Calculated properties

- rhombohedral Bi2 Mn1 Te4 in R3̄m: DFT-LDA largest local magnetic moment (spin contribution) 4.178 Bohr magnetons; vs measured: ordered moment 4.04 μB (for Mn, 10 K, neutron powder diffraction)
- tetragonal Cu1 Ga1 S4 Zn2 in I4̄2m, +2% uniaxial strain along [001]: PBE+rVV10L hole conductivity effective mass (directional harmonic mean) 0.417 m₀
- cubic Cu1 Ga1 Ni1 Pd1 in F4̄3m: DFT (PBE) mean atomic volume 13.1 Å³ per atom
- Li2CuO2 in C2/c, -0.5% uniaxial strain along [100]: WC N(E) within ~0.2 eV of EF 0.598 states/eV per atom
- monoclinic Nb1 S4 Sn1 in P2/m, -1.5% uniaxial strain along [010]: PBE+D3(BJ) N(E) within ~0.2 eV of EF 0.422 states/eV per atom, uniaxial stress (+ tensile, − compressive) -1.713 GPa
- triclinic Al1 Ga4 In2 S12 Sc1 in P1: DFT (PBEsol) mean atomic volume 20.3 Å³ per atom
- monoclinic O6 Sn1 Sr2 Ti1 in C2/m: r2SCAN+rVV10 (remark: doubtful: it includes the strain energy of another functional's geometry) formation enthalpy -3.07 eV per atom
- hexagonal C2 W1 Zr1 in P6̄m2: DFT (PBEsol) mean atomic volume 11.5 Å³ per atom
- trigonal Mo2 W1 in P3̄m1, +1% biaxial strain in the (0001) plane: LDA+SOC theoretical VBM–CBM gap 0.00 eV
- trigonal La5 O9 Y1 in P3m1: DFT (PBE) mean atomic volume 16.1 Å³ per atom
- hexagonal C1 W1 in P6₃mc: PET-MAD-S 1.6 (machine-learned potential) incompressibility 261 GPa; vs measured: C1 W1 (C1 W1 type, P-6m2): bulk modulus 384 GPa
- hexagonal La1 Lu1 O3 in P6₃/mmc, at 4 GPa: DFT (PBE) (remark: doubtful: it includes the strain energy of another functional's geometry) relative enthalpy ΔH vs. the R3̄c polymorph -5.09 meV/atom
- hexagonal I1 P1 W1 in P6̄m2: rev-vdW-DF2 formation enthalpy 0.22 eV per atom
- trigonal Al1 C1 Ga1 O1 in P3m1, +3.6% uniaxial strain along [0001]: DFT (PBEsol) mean atomic volume 12.0 Å³ per atom
- orthorhombic In1 Ni1 Zn1 Zr2 in Cmmm, at 5 GPa: DFT-LDA N(E) within ~0.2 eV of EF 0.572 states/eV per atom
- orthorhombic O3 Si1 Zn1 in Imm2, +2% biaxial strain in the (010) plane: DFT (PBEsol) (remark: doubtful) ΔE vs. the undeformed cell 10.62 meV/atom
- orthorhombic Co7 Ni1 in Pmm2, +1.5% biaxial strain in the (001) plane: LAK magnetic moment 1.67 μ_B/atom
- hexagonal Al1 B1 P2 in P6̄m2: DFT-LDA formation enthalpy 0.48 eV per atom
- rhombohedral Bi1 Te1 in R3̄m: DFT (PBE) (remark: doubtful) average Fermi velocity 11.25 10⁵ m/s
- tetragonal Cu1 Na1 O1 in I4/mmm, -3% uniaxial strain along [100]: DFT (PBE) mean atomic volume 15.5 Å³ per atom; vs measured: unstrained Cu1 Na1 O1 (I4/mmm): volume 15.27 Å³/atom (diffraction)
- magnetite (Fe₃O₄) in Fd3̄m, -0.8% biaxial strain in the (001) plane: SevenNet-0 (machine-learned potential) ΔE vs. the undeformed cell 0.566 meV/atom, mean biaxial stress (tension positive) -0.985 GPa
- tetragonal As1 Cr4 Li1 O8 in I4̄m2, -0.5% biaxial strain in the (001) plane: DFT (PBEsol) mean atomic volume 10.4 Å³ per atom
- trigonal Mo1 S1 Se3 V1 in P3m1, on the lattice of WMoSe3S: PBE+D3(BJ) electronic density of states at the Fermi level N(EF) 0.208 states/eV per atom, spin polarization P close to the Fermi level -28.25 %, largest local magnetic moment (spin contribution) 0.771 Bohr magnetons
- tetragonal Cu1 Sn1 in P4/nmm: DFT (PBEsol) lowest ω_opt(Γ) (< 0 if imaginary) 43.53 cm-1
- orthorhombic Ba1 Ca2 O9 Ti3 in Cmmm: r2SCAN meta-GGA mean atomic volume 11.9 Å³ per atom
- trirutile ZnTa₂O₆: DFT (PBE) theoretical VBM–CBM gap 2.88 eV; vs measured: ZnTa2O6 (Pbcn): band gap 4.36 eV
- spinel Co₂SiO₄, -1% uniaxial strain along [001]: rigid-ion Morse (force field) mean atomic volume 9.7 Å³ per atom; vs measured: unstrained Co2SiO4 (Pnma): volume 10.54 Å³/atom (diffraction)
- tetragonal Ba2 O6 Sn1 Ti1 in P4/mmm, at 8 GPa: PBE+U hole conductivity effective mass (directional harmonic mean) 1.051 m₀
- BiSbSe3, sheet: HSE06@PBE theoretical VBM–CBM gap 1.15 eV
- ordered W₀.₅Mo₀.₅S₂, nanosheet, -1% uniaxial strain in its plane, at right angles to a shortest lattice vector: DFT (PBE) CBM effective mass 0.40 m₀
- trigonal Ba3 Cd1 O9 Ta2 in P3̄m1: HSE06 hybrid DFT theoretical VBM–CBM gap 4.93 eV
- tetragonal Cu1 O4 Sn3 in P4mm: rVV10 crystal density 5.800 g/cm^3, mean nearest-neighbour distance 2.156 Å, unit-cell parameter a 3.884 Å, cell length c 9.180 Å, mean Cu-site bond distance (CN = 4) 1.975 Å